tetragonal CuRhSn3 (I4mm, tetragonal) by PET-OMat-S (machine-learned potential) => B0 65 GPa
orthorhombic ordered TaPdGe0.5Si0.5 (Pmc21, orthorhombic) by PBEsol => B0 213 GPa
hexagonal CMnN2 (P63/mmc, hexagonal) by HSE06 (remark: not the ground state) => B0 102 GPa
monoclinic BrSe2 (C2/m, monoclinic) by rev-vdW-DF2 => B0 21 GPa
Ca3Ta2O3S4 (P63) by SevenNet-l3i5 (machine-learned potential) => B0 53 GPa
orthorhombic B2CaO4 (Cccm, orthorhombic) by PBEsol => B0 114 GPa
orthorhombic AlCo6Ge5 (Cmmm, orthorhombic) by MACE-MPA-0 (machine-learned potential) => B0 190 GPa
orthorhombic CuMnReTa4W (Pmm2, orthorhombic) by PET-OMat-S (machine-learned potential) => B0 229 GPa
monoclinic Ag2BaS3SeSi (P21, monoclinic) by MACE-MPA-0 (machine-learned potential) => B0 31 GPa
tetragonal B2La2N2NiRh (P-4m2, tetragonal) by HSE12 => B0 172 GPa
orthorhombic La3S4 (Cmmm, orthorhombic) by PBEsol => B0 57 GPa [measured: La3S4 (I-43d): bulk modulus = 74 GPa]
tetragonal C4Ta4W (I4/m, tetragonal) by MACE-MPA-0 (machine-learned potential) => B0 304 GPa
monoclinic As2In5N2Sb (Cm, monoclinic) by PET-MAD-S 1.6 (machine-learned potential) => B0 72 GPa
TiTa2Mo (F-43m) by PBEsol => B0 197 GPa
cubic Au2In3Zn (Pn-3m, cubic), lattice parameters set to Au2Al3Zn values by HSE12s => B0 207 GPa
monoclinic ordered Cd0.25Hg0.25Zn0.5S (Pm, monoclinic), lattice parameters set to CdHgZn2Se4 values by Stillinger-Weber (force field) => B0 53 GPa
rhombohedral GeInSb (R3m, rhombohedral) by PBEsol => B0 33 GPa
orthorhombic Au4FeV (Cmmm, orthorhombic) by PBEsol (remark: doubtful) => B0 166 GPa
tetragonal ordered Ta0.2Nb0.8W (P4/mmm, tetragonal) by r2SCAN => B0 247 GPa
Bi2Se3 (P-3m1) by PBEsol+D3(BJ) => B0 52 GPa [measured: Bi2Se3 (rhombohedral tetradymite, R-3m): bulk modulus = 53 GPa (300 K, high-pressure powder XRD)]
cubic CuPtScZn (F-43m, cubic) by PET-OMat-S (machine-learned potential) => B0 123 GPa
rhombohedral CdTe (R3m, rhombohedral) by PET-OMat-S (machine-learned potential) => B0 33 GPa [measured: CdTe (F-43m): bulk modulus = 42.1 GPa]
cubic Cr6GaP (Pm-3, cubic) by r2SCAN => B0 256 GPa
hexagonal C3CdZr4 (P63/mmc, hexagonal) by PET-OMAD-S (machine-learned potential) => B0 126 GPa